double perovskite IrZnLa$_{2}$O$_{6}$ by PBEsol => volume 12.4 A^3/atom
NbNi3 (P63/mmc) by r2SCAN => volume 12.0 A^3/atom [experimental value: NbNi3 (Pmmn): volume 12.32 Å³/atom (diffraction)]
tetragonal Al$_{4}$Ag$_{2}$CoTa (P4/mmm, No. 123) by MS-PBEl (remark: doubtful: it includes the strain energy of another functional's geometry) => formation energy -0.17 eV per atom
Cu3S2Se (P-4m2) by PBEsol => DOS near E$_{F}$ (about ±0.4 eV) 0.737 states/eV per atom
orthorhombic CF$_{4}$ (Cmc2$_{1}$, No. 36), at 2 GPa by HSE06+D3 => volume 11.5 A^3/atom [experimental value: CF4 (C2/c) at ambient pressure: volume 13.28 Å³/atom (diffraction)]
cubic PtSrF$_{6}$ (Fm$\bar{3}$m, No. 225), (001)-plane biaxial strain: +1.5% by r2SCAN (remark: doubtful) => electron effective mass 1.82 m₀
hexagonal MoTe$_{2}$ (P$\bar{6}$m2, No. 187), at 2 GPa by AK13 => median of the optical transition energies 3.150 eV
monoclinic Sn$_{3}$In$_{3}$Pd$_{4}$ (P2/c, No. 13) by OFR2 (remark: doubtful: it includes the strain energy of another functional's geometry) => formation energy -0.41 eV per atom
triclinic MnNaPO$_{5}$ (P$\bar{1}$, No. 2), applied [001]–[010] shear of +1.5% by PBEsol (remark: doubtful) => directionally averaged hole effective mass (harmonic mean) 1.326 m₀
hexagonal Co$_{3}$Mn (P6$_{3}$/mmc, No. 194) by PBEsol (remark: doubtful: it relaxed to a cell whose proportions differ from the given one's by over 8%) => net magnetic moment μ 0.02 μB/atom [experimental value: Co0.75Mn0.25 (alloy, Fm-3m): saturation moment per atom 0.5 μB (magnetisation)]
hexagonal PbAuLa (P6$_{3}$mc, No. 186) by SevenNet-l3i5 (machine-learned potential) => Hill shear modulus 17.29 GPa, Hill Young's modulus E$_{H}$ 47.41 GPa, elastic tensor component C$_{11}$ 95.57 GPa, elastic tensor component C$_{12}$ 72.67 GPa, elastic tensor component C$_{13}$ 46.07 GPa, elastic tensor component C$_{33}$ 62.92 GPa
hexagonal Cr$_{6}$TiGe$_{6}$ (P6/mmm, No. 191) by r2SCAN => density 7.529 g/cm3, mean NN distance 2.530 Å, unit-cell parameter a 4.970 Å, lattice parameter c 8.205 Å, mean distance between the titanium site and the 20 closest atoms 3.065 Å
orthorhombic Zn$_{3}$NiGd$_{2}$ (Pmm2, No. 25), +1.5% uniaxial deformation along [010] by PBEsol => net magnetic moment μ 2.40 μB/atom
rhombohedral AlV$_{3}$Mn$_{2}$S$_{8}$ (R$\bar{3}$m, No. 166), in the Mn$_{2}$Cr$_{3}$AlS$_{8}$ lattice by HISS => largest single-site spin moment (m$_{max}$) 4.449 μB
monoclinic MoCu$_{2}$Se$_{4}$ (C2, No. 5) by PBEsol+DMFT => largest paramagnetic-state d-shell local moment at long times 0.026 μB, max. d-shell μ$_{inst}$ 1.775 μB, m*/m$_{band}$ 1.047
C18H12N2S2 (P-1) by HSE06+D3(BJ) => computed lowest direct band-gap energy E$_{dir}$ 1.328 eV
orthorhombic CrCaO$_{4}$ (Imma, No. 74) by PET-OMAD-S (machine-learned potential) => Hill shear modulus 20.58 GPa, Hill Young's modulus E$_{H}$ 52.51 GPa, ω$_{max}$(Γ) of the simulation cell 983.1 cm⁻¹, VRH Poisson's ratio 0.276, longitudinal sound speed in the polycrystalline material 4.602 km s⁻¹, polycrystalline shear wave velocity 2.560 km s⁻¹
trigonal Hf$_{2}$NbCr$_{3}$N$_{6}$ (P3m1, No. 156) by PBEsol => formation energy -1.12 eV per atom
Ag3Sn5 (Cm) by PET-MAD-S 1.6 (machine-learned potential) => formation energy 0.17 eV per atom
rhombohedral Cd$_{4}$MgS$_{4}$Te (R3m, No. 160), +1.2% uniaxial deformation along [0001] by HISS => computed lowest direct band-gap energy E$_{dir}$ 1.118 eV, elastic strain energy 0.840 meV per atom, uniaxial normal stress (compression negative) 0.864 GPa
RbNaRuF6 (P312) by SevenNet-0 (machine-learned potential) => lowest ω$_{opt}$(Γ) (< 0 if imaginary) 45.78 cm⁻¹
monoclinic Co$_{4}$Nb$_{3}$TaP$_{4}$ (Pm, No. 6), at 9 GPa by optB88-vdW => DOS near E$_{F}$ (about ±0.4 eV) 0.685 states/eV per atom
hexagonal CrNiSb$_{2}$ (P6$_{3}$/mmc, No. 194) by MACE-MPA-0 (machine-learned potential) (remark: not the ground state; without LO-TO splitting) => maximum zone-center phonon frequency (no LO-TO splitting) 176 cm⁻¹
rhombohedral CdAg$_{2}$AuSc$_{4}$ (R$\bar{3}$m, No. 166), uniaxial [0001] strain of +3%, laterally clamped by PET-OMat-S (machine-learned potential) => elastic strain energy 7.565 meV per atom, uniaxial normal stress (compression negative) 3.748 GPa